PET-OMAD-S (machine-learned potential) run on In2PAs (space group R3m) finished: ΔH_f = -0.2 eV per atom
HSE06@PBE run on AlBN2 (space group R3m) finished: calculated lowest direct band-gap energy E_dir = 5.445 eV
DFT-PBE run on vacancy-ordered double perovskite Rb₂WCl₆ (space group #225) finished: bulk modulus = 10 GPa
r2SCAN+rVV10 run on GeBi₂Te₄ (space group #166), at 2 GPa finished: cell volume per atom = 31 A^3/atom; vs lab value: GeBi2Te4 (R-3m) at ambient pressure: volume = 29.61 Å³/atom (diffraction)
LAK run on HfFe₆Ga₆ (space group #71), +3% biaxial strain in the (001) plane, other dimensions held finished: magnetic moment per atom = 1.1 μB per atom
DFT (LDA) run on InB₃N₄ (space group #215) finished: lowest zone-centre optic mode frequency (negative when imaginary) = 277.4 cm^-1, average ε_∞ = 5.549, orientationally averaged refractive index in the long-wavelength limit = 2.356, double refraction (n_e − n_o) = 0.000
DFT-PBEsol run on BiInSb4Te9, sheet, -0.8% biaxial strain in its plane (remark: doubtful) finished: ionisation energy = 5.0 eV
DFT-PBEsol run on NiAlF5 (space group C2/m), +1.6% biaxial strain in the (001) plane, other dimensions held finished: mean NN distance = 1.823 Å, shortest Al–neighbor distance in the first coordination shell = 1.778 Å, maximum first-shell Al–neighbour separation r_max = 1.864 Å